Calculated properties

We ran LAK on TiAu4 in I4/m (remark: doubtful: the average over energy may be far from the value at the Fermi level itself, and can even change the other way) and found that its density of states within about 0.2 eV of the Fermi level is 0.633 states/eV per atom.
When Li$_{2}$CaZrAs$_{4}$ (lithium calcium zirconium arsenide) in P4mm, No. 99 (+1.5% (110) biaxial strain, out-of-plane dimension fixed) is calculated with optB88-vdW, the density of states within about 0.2 eV of the Fermi level is 0.347 states/eV per atom, the energy relative to the unstrained cell is 3.724 meV/atom and the mean in-plane stress, positive in tension is 1.909 GPa.
We ran HISS on Ru7Rh2Ni in P3m1 (-4.5% biaxial strain in the (0001) plane) and found that its density of states within about 0.2 eV of the Fermi level is 0.615 states/eV per atom, its energy relative to the unstrained cell is 137.1 meV/atom and its mean in-plane stress, positive in tension is -42.32 GPa.
We ran r²SCAN on ClHN$_{2}$Pb$_{4}$ in R$\bar{3}$m, No. 166 and found that its density of states within about 0.2 eV of the Fermi level is 0.138 states/eV per atom.
We ran optB88-vdW on intermetallic Nb$_{7}$Co in Pm$\bar{3}$, No. 200 and found that its density of states within about 0.2 eV of the Fermi level is 1.244 states/eV per atom.
When MgTaRuAu in F-43m (on the lattice of MgTaRuIr) is calculated with LDA, the density of states within about 0.2 eV of the Fermi level is 0.746 states/eV per atom and the mean Fermi velocity is 3.887 10⁵ m/s.
We ran HSE06 on Ti3ZrBi2P2 in P3m1 and found that its density of states within about 0.2 eV of the Fermi level is 0.263 states/eV per atom.
We ran PBEsol+SOC on LaAu5 in P6/mmm and found that its density of states within about 0.2 eV of the Fermi level is 0.458 states/eV per atom.
When V$_{2}$Se$_{3}$ (vanadium selenide) in C2/m, No. 12 (uniaxial [010] strain of +0.8%) is calculated with vdW-DF-C09 (remark: doubtful: the average over energy may be far from the value at the Fermi level itself, and can even change the other way), the density of states within about 0.2 eV of the Fermi level is 0.431 states/eV per atom.
We ran HSE06 on HfNbCoSi2 in C2/m (-1.5% biaxial strain in the (010) plane) and found that its density of states within about 0.2 eV of the Fermi level is 0.346 states/eV per atom, its energy relative to the unstrained cell is 7.031 meV/atom and its mean in-plane stress, positive in tension is -5.409 GPa.
We ran LDA on Na$_{2}$MoF$_{6}$ (sodium molybdenum fluoride) in P$\bar{3}$1m, No. 162 (+1.5% (10$\bar{1}$0) biaxial strain, out-of-plane dimension fixed) and found that its density of states within about 0.2 eV of the Fermi level is 0.865 states/eV per atom, its spin polarisation near the Fermi level is 100 % and its largest spin moment on one atom is 1.613 μB.
We ran PBEsol on MoNbC$_{2}$ (molybdenum niobium carbide) in P$\bar{6}$m2, No. 187 (5 GPa) and found that its density of states within about 0.2 eV of the Fermi level is 0.407 states/eV per atom and its mean Fermi velocity is 4.361 10⁵ m/s.
We ran revTPSS on ScTi$_{2}$NiO$_{6}$ (scandium titanium nickel oxide) in R3, No. 146 and found that its density of states within about 0.2 eV of the Fermi level is 0.452 states/eV per atom, its spin polarisation near the Fermi level is -98.22 % and its largest spin moment on one atom is 1.398 μB.
When intermetallic Pt$_{3}$Mn$_{4}$Cu in I4/mmm, No. 139 (15 GPa) is calculated with rVV10, the density of states within about 0.2 eV of the Fermi level is 1.121 states/eV per atom, the spin polarisation near the Fermi level is 25.67 % and the largest spin moment on one atom is 2.303 μB.
When CoGePtSi in Pmc2$_{1}$, No. 26 is calculated with LDA, the density of states within about 0.2 eV of the Fermi level is 0.235 states/eV per atom.
We ran optPBE-vdW on intermetallic GdCoAl$_{2}$ in Cmmm, No. 65 and found that its density of states within about 0.2 eV of the Fermi level is 0.736 states/eV per atom, its spin polarisation near the Fermi level is 0.36 % and its largest spin moment on one atom is 6.796 μB.
When ReZrSe4 in Cmmm (on the lattice of ReTiSe4) is calculated with PBEsol, the density of states within about 0.2 eV of the Fermi level is 0.686 states/eV per atom.
When MAX-phase GaV$_2$C (biaxial ε$_∥$ = +2.4%, (10$\bar{1}$0) plane) is calculated with r²SCAN, the density of states within about 0.2 eV of the Fermi level is 0.603 states/eV per atom, the energy relative to the unstrained cell is 16.44 meV/atom and the mean in-plane stress, positive in tension is 8.914 GPa.
We ran r²SCAN on C$_{5}$Nb$_{2}$Si$_{3}$ in I$\bar{4}$m2, No. 119 (-3.6% equibiaxial strain in (001)) and found that its density of states within about 0.2 eV of the Fermi level is 0.267 states/eV per atom, its energy relative to the unstrained cell is 36.55 meV/atom and its mean in-plane stress, positive in tension is -14.14 GPa.
When intermetallic Ca$_{2}$Rh$_{3}$Zn in R$\bar{3}$m, No. 166 is calculated with r²SCAN, the density of states within about 0.2 eV of the Fermi level is 0.760 states/eV per atom.
We ran vdW-DF-cx on intermetallic Y$_{2}$Ag in P$\bar{6}$2m, No. 189 and found that its density of states within about 0.2 eV of the Fermi level is 0.842 states/eV per atom.
When BaCrMoO6 in Cm (on the lattice of CaCrMoO6) is calculated with r2SCAN-L, the density of states within about 0.2 eV of the Fermi level is 0.352 states/eV per atom, the spin polarisation near the Fermi level is 100 % and the largest spin moment on one atom is 1.419 μB.
In experiments on Fe3Ga (Fm-3m), the ordered moment is 2.5 μB (for Fe). We ran PBEsol on D019 Fe$_{3}$Ga and found that its density of states within about 0.2 eV of the Fermi level is 0.759 states/eV per atom, its spin polarisation near the Fermi level is 8.75 %, its largest spin moment on one atom is 2.145 μB, its magnetocrystalline anisotropy (positive for an easy axis) is -0.157 meV/atom, its magnetocrystalline anisotropy per volume (positive for an easy axis) is -2.174 MJ/m³ and its orbital moment of the most magnetic element is 0.051 μB.
We ran r2SCAN+SOC on intermetallic Y$_{2}$AuPd$_{3}$ in P4mm, No. 99 (uniaxial [100] strain of +1%) (remark: doubtful) and found that its density of states within about 0.2 eV of the Fermi level is 0.398 states/eV per atom.